Computed values

At the PBEsol level, Ti$_{2}$Pt$_{2}$PbSi (space group P$\bar{4}$m2) shows a V/N of 18.4 Å3/atom.
According to PET-MAD-S 1.6+D3(BJ) (machine-learned potential), CdSiCl$_{6}$ (space group R$\bar{3}$) has a V/N of 21.6 Å3/atom.
According to PET-OMat-S (machine-learned potential), Si$_{3}$GeS$_{4}$Se$_{4}$ (space group P1) has a V/N of 26.2 Å3/atom.
According to HSE06, BaWO$_{3}$ (space group Pm$\bar{3}$m) has a V/N of 13.0 Å3/atom.
At the PBEsol level, zinc-blende CdSe (space group F-43m) (-1.5% uniaxial strain along [110]) shows a V/N of 28.0 Å3/atom. As measured, unstrained CdSe (P63mc) has a volume of 28.05 Å³/atom (diffraction).
At the r²SCAN+SOC level, rock salt InN (space group Fm$\bar{3}$m) shows a V/N of 12.6 Å3/atom. When InN (P63mc) is measured, the volume is 15.39 Å³/atom (diffraction).
At the HSE06 level, Sc2PN (space group R-3m) shows a V/N of 14.6 Å3/atom.
At the HSE06+D3(BJ) level, HfPtS$_{4}$ (space group C2/m) shows a V/N of 19.3 Å3/atom.